Simulation summary

crystal  symmetry  functional  net moment [μB per atom]  lab value
Cs1 Mn5 Se8  C2/m  r²SCAN  1.43  -
YbCo2Si2  I4/mmm  r²SCAN  0.07  saturation moment per atom = 0.28 μB (in a saturating field, along a, 0.05 K, Faraday magnetometry)